Computed values

| Crystal | Space group | System | Method | Remark | Result | measured |
|---|---|---|---|---|---|---|
| ordered Cd0.75Hg0.25S | #115 | substitutional I impurity at the S site (next to 4 Cd), 1/16 substitution | MS1 | doubtful: it includes the strain energy of another functional's geometry | substitution energy E_sub 1.09 eV | - |
| Ge5 Te6 | #12 | substitutional Sb impurity at the Ge site (site 1 of 3), 1/15 substitution | PBEsol | - | average DOS within approximately ±0.4 eV of the Fermi level 0.464 states/eV per atom | - |
| Al4 Cu3 Ti7 | #99 | - | PBEsol | - | average DOS within approximately ±0.4 eV of the Fermi level 0.952 states/eV per atom; isotropic shear modulus μ (Hill approximation) 65.75 GPa; VRH-averaged elastic modulus E 168.6 GPa; stiffness matrix element C11 183.7 GPa; stiffness matrix element C12 92.13 GPa; stiffness matrix element C13 105.5 GPa | - |
| Ti2MnFeRh2Al2 | P-4m2 | neutral Al vacancy, 32-atom cell | HISS | - | average DOS within approximately ±0.4 eV of the Fermi level 0.178 states/eV per atom; spin polarization P close to the Fermi level -13.22 %; total spin moment m_s of the cell 6.919 Bohr magnetons; largest on-site spin moment 4.116 Bohr magnetons | - |
| ordered Pt3Ge1.5Si0.5 | #12 | neutral antisite Ge on the Pt sublattice (next to 3 Ge, 5 Pt and 2 Si), 30-atom supercell | LDA | - | average DOS within approximately ±0.4 eV of the Fermi level 0.348 states/eV per atom | - |
| O2 S1 Sm2 | #164 | - | HSE06 | - | net magnetic moment μ 2.00 μ_B/atom | - |
| Al1 Mo1 V4 | #123 | substitutional Zn impurity at the Al site, 1/4 substitution | rMS-RPBEl | - | average DOS within approximately ±0.4 eV of the Fermi level 0.941 states/eV per atom | - |
| ordered ZrIn0.5Al0.5 | #123 | substitutional Cd impurity at the Al site, 1/8 substitution | r2SCAN | - | length of lattice vector a 3.081 angstrom; c-axis length 8.728 angstrom; mean dopant–neighbour distance over the 12 closest atoms 3.036 angstrom; ΔV/V (per-atom volumes) 0.686 % | - |
| NbRhAl2 | P4/mmm | - | HSE06 | - | calculated electronic band gap 0.00 eV | - |
| Ag2 S2 Se1 Sn1 | #36 | (100) face, 12.2 Å thin film | LDA | - | valence band maximum below the vacuum level 5.52 eV | - |
| Cs1 O1 | #64 | (110) face, 8.0 Å thin film | r2SCAN | - | electron affinity 0.51 eV | - |
| Pt3PdNi4 | P4mm | (110) surface, 5.7 Å film | PBEsol | - | WF 5.35 eV | - |
| Hf6 In2 N1 | #225 | - | HSE06 | - | average DOS within approximately ±0.4 eV of the Fermi level 0.634 states/eV per atom | - |
| La1 Mg3 | #194 | (0001) face, 7.9 Å thin film | HSE06 | doubtful: it includes the strain energy of another functional's geometry | γ_surf 0.76 J m-2 | - |
| Li2 O3 Zr1 | #65 | (100) face, 10.5 Å thin film | HSE06 | - | calculated min. direct gap 4.317 eV | bulk Li2 O3 Zr1 (C2/c): smallest direct gap = 5.5 eV (powder, UV-vis diffuse reflectance) |
| ordered Mg0.75Zn0.25S0.5Se0.5 | #6 | - | PET-OMat-S (machine-learned potential) | - | maximum phonon frequency at Γ (simulation cell) 334.8 cm-1; formation energy referenced to the Pmn21 phases of Zn2SSe and Mg2SSe 15.92 meV atom⁻¹ | - |
| Ga4 Hg1 Sb4 Te1 | #160 | (11-20) face, 8.7 Å thin film | optPBE-vdW | doubtful: it includes the strain energy of another functional's geometry | γ_surf 0.43 J m-2 | - |
| Al3 Ru1 Sc2 | #194 | - | HSE06 | - | average DOS within approximately ±0.4 eV of the Fermi level 0.448 states/eV per atom | - |
| C1 S2 Se3 Y6 | #12 | (010) face, 5.8 Å thin film | PBEsol | - | γ_surf 1.04 J m-2 | - |
| Sr2GdO4 | Pbam | (010) surface, 15.1 Å film | HSE06 | doubtful: it includes the strain energy of another functional's geometry | γ_surf 0.91 J m-2 | - |
| Hf3 O7 Pb1 | #11 | - | r2SCAN | - | conduction-band effective mass 0.88 mₑ | - |
| Al1 Co2 Fe2 | #166 | (0001) face, 8.3 Å thin film | TASK | - | net magnetic moment μ 1.70 μ_B/atom | - |
| S4 Se6 Sn3 Ti2 | #8 | 2D sheet, 1-layer slab | r²SCAN+D3(BJ) | doubtful | valence band maximum below the vacuum level 6.12 eV | - |
| S3 Sc2 | #164 | 2D sheet, 2 layers thick | GW (G0W0 from r²SCAN) | - | calculated min. direct gap 4.158 eV | bulk S3 Sc2 (Fddd): band gap = 2.8 eV |